Crystal	Symmetry	Method	Remark	Result	experiment
Li2BeH4	Pnma	r2SCAN	-	energy of formation -0.36 eV/atom	-
Pb2WO5	I4mm	PBE	-	energy of formation -1.67 eV/atom	-
Tb2O3	P6322	HSE06	4f levels left out	computed least direct gap 4.20 eV	Tb2O3 (Ia-3): band gap 3.7 eV
Pr2Fe2O3S2	I4/mmm	r2SCAN	4f moments left out	largest atomic moment 3.20 μB	-
Cl4O3	P1	r2SCAN+D4	-	net moment 0.00 μB/atom	-
MnFeF6	I4/mmm	r2SCAN+U	-	volume 14.4 Å³/atom	-
Ba2TiSnO6	Fm-3m	HSEsol	-	volume 12.9 Å³/atom	-
W3TeSe5	C2/m	r2SCAN+rVV10	-	density 9.18 g/cm³; energy above competing phases 16 meV/atom; cohesive energy 5.09 eV/atom	-
tetragonal BaCN2	-	r2SCAN+rVV10	-	density 4.59 g/cm³; energy above competing phases -432 meV/atom; cohesive energy 5.87 eV/atom	BaCN2 (orthorhombic, Pn21a or Pnma): density 3.11 g/cm³ (single crystal, X-ray density, X-ray diffraction)
Na2PdAs2	Cmcm	r2SCAN+rVV10	-	shear modulus 10 GPa; Young's modulus 28 GPa	-
Ba4Co2Fe2O11	R-3m	r2SCAN	-	largest atomic moment 3.67 μB; magnetisation 0.00 T; lead of parallel spins over the best other order -349 meV per magnetic atom	-
GaSe3S3Br3	C2/m	r2SCAN+D4	-	computed band gap 2.13 eV	-
Mn3O5	P-1	r2SCAN	-	volume 10.4 Å³/atom	-
Rb2Sc2SnSe5	P21/m	HSE06	-	computed least direct gap 1.68 eV	-
Mn2SbI	P4mm	r2SCAN+rVV10	-	density 5.08 g/cm³; energy above competing phases 247 meV/atom; cohesive energy 2.98 eV/atom	-
Fe2(OH)3Cl	P-1	r2SCAN	-	density 3.26 g/cm³; energy above competing phases 34 meV/atom; cohesive energy 4.07 eV/atom	-
Y3Au3Sb4	I-43d	r2SCAN	-	volume 24.3 Å³/atom	volume 23.66 Å³/atom (diffraction)
MnV2O5	C2/c	r2SCAN+U	-	net moment 0.88 μB/atom	-
Si3B4O12	P1	PBE	-	volume 27.6 Å³/atom	-
NaLiSc2O4	Pmma	r2SCAN	-	net moment 0.00 μB/atom	-
Cs2HgPt2Se4	Fmmm	HSE06	-	computed band gap 1.16 eV	-
perovskite NaMoO3	-	PBE	-	shear modulus 102 GPa; Young's modulus 261 GPa	-
CsLiMn2As2	P4/nmm	r2SCAN+rVV10	-	density 4.81 g/cm³; energy above competing phases 6 meV/atom; cohesive energy 3.25 eV/atom	-
Hg2Fe3O2F7	C2/m	PBE+U	-	density 5.99 g/cm³	-
Cs2Hf4O9	C2/m	the Bethe-Salpeter equation (on r2SCAN's bands)	-	binding energy of the lowest singlet exciton by the Bethe-Salpeter equation 0.898 eV; height of the first bright exciton above the lowest singlet 53 meV; separation of the lowest singlet from the first that isn't dark 53 meV; total oscillator strength of the first bright exciton 0.16 per nm³; best-polarised oscillator strength of the first bright exciton 0.5 per nm³; height of the lowest singlet exciton above the lowest triplet 28.5 meV	-
Cs3Pd3Tl4	R-3m	r2SCAN	-	volume 48.6 Å³/atom	-
NaTlCl2	Cmcm	r2SCAN+rVV10	-	computed band gap 3.70 eV	-
Co4H	P63/mmc	r2SCAN	-	density 8.85 g/cm³; energy above competing phases 62 meV/atom; cohesive energy 4.19 eV/atom; states at Fermi level 0.63 per eV per atom	-
NbVF6	R-3	r2SCAN+U	-	volume 14.3 Å³/atom	-
KLi(NO3)2	R-3	r2SCAN	-	computed least direct gap 3.60 eV	-
ZrTiPb	I4/mmm	r2SCAN	-	density 8.76 g/cm³; cohesive energy 4.69 eV/atom; states at Fermi level 0.54 per eV per atom	-
TiVF6	R3	r2SCAN+U	-	largest atomic moment 2.09 μB; magnetisation 0.32 T; lead of parallel spins over the best other order 7 meV per magnetic atom	-